compound & symmetry & system & functional & valence band maximum below the vacuum level [eV] & measured \\
\hline
orthorhombic tin monoselenide & Pnma, orthorhombic & sheet, 1 layer & rev-vdW-DF2 & 4.5 & SnSe (orthorhombic (GeS-type, Pnma)): ionisation energy 4.92 eV ((100) face, XPS secondary cut-off) \\
rhombohedral AsCdPSn & R3m, rhombohedral & (11$\bar{2}$0)-oriented surface, 8.5 Å film & GGA-PBEsol & 5.0 & - \\